Formula, Space group, System, Theory, Remark, Ionization potential (IP) [eV], expt.
CdHgZn3Te5, R3m, "(11-20) surface plane, d_slab = 8.8 Å", r2SCAN+D4, -, 5.4, -
RbK2P, Fm-3m, "(110) surface plane, d_slab = 8.4 Å", r2SCAN+SOC, -, 2.5, -
In4AlAs2Sb3, Imm2, "(100) surface plane, d_slab = 4.4 Å", hybrid DFT (HSE06), -, 5.1, -
CsMnInCl6, P312, "(11-20) surface plane, d_slab = 6.5 Å", DFT-PBEsol, -, 6.0, -
InAl3N2As2, P3m1, "(11-20) surface plane, d_slab = 7.3 Å", hybrid DFT (HSE06), -, 5.4, -
YBO2Se, Cmc21, "(100) surface, 8.4 Å film", DFT-PBEsol, -, 5.1, -
BeP2, P41212, "(001) surface, 8.5 Å film", DFT-PBEsol, -, 5.5, -
Cd2Hg2SSe3, P3m1, "(11-20) surface plane, d_slab = 4.3 Å", hybrid DFT (HSE06), -, 6.3, -
2H-gallium monophosphide, -, "(11-20) surface plane, d_slab = 5.7 Å", HSE06@PBE, -, 6.1, GaP (F-43m): ionisation energy 5.86 eV
GaAl3As3Sb, P3m1, "(11-20) surface, 10.2 Å film", HISS, -, 5.7, -
Zr2TiGeO8, Cmmm, "(100) surface plane, d_slab = 9.9 Å", DFT (LDA), -, 7.8, -
MgCdSSe, P3m1, "(11-20) surface, 10.4 Å film", hybrid DFT (HSE06), -, 6.8, -
Ag2HgSiS3Te, Cm, "(010) surface, 4.0 Å film", DFT-PBEsol, -, 5.5, -
K2NiF4-type dibarium stannate, -, "(100) surface plane, d_slab = 6.2 Å", HSE12, -, 5.0, -
ordered Zr0.75Ti0.25S2, -, two-dimensional (2D) nanosheet, DFT-PBEsol, -, 6.2, -
SrHN, I4mm, "(100) surface plane, d_slab = 9.4 Å", DFT-PBEsol, -, 2.0, -
HfZrSnS6, R3, "two-dimensional (2D) nanosheet, 3 ML", HSE12, -, 7.5, -
zirconium(IV) selenide, P63mc, "two-dimensional (2D) nanosheet, 2 ML", r2SCAN+D3(BJ), doubtful, 6.0, "ZrSe2 (P-3m1): ionisation energy 6.12 eV (single crystal, (001) face, photoemission)"
Cd2HgSSe2, I-4m2, "(100) surface plane, d_slab = 4.3 Å", DFT (LDA), -, 5.7, -
CdZn4Se2Te3, Cm, "(010) surface plane, d_slab = 4.2 Å", DFT-PBEsol, -, 5.5, -
Cu2CdSiS2Se2, Fmm2, "(110) surface plane, d_slab = 5.5 Å", DFT (r2SCAN), -, 5.9, -
Sr2AgO2Br, R-3m, "(11-20) surface plane, d_slab = 6.0 Å", WC, -, 3.5, -
Cd3ZnSTe3, R3m, "(11-20) surface plane, d_slab = 8.8 Å", HSE12, -, 6.1, -
FrRbMnF6, F-43m, "(110) surface plane, d_slab = 12.5 Å", DFT-PBEsol, -, 6.7, -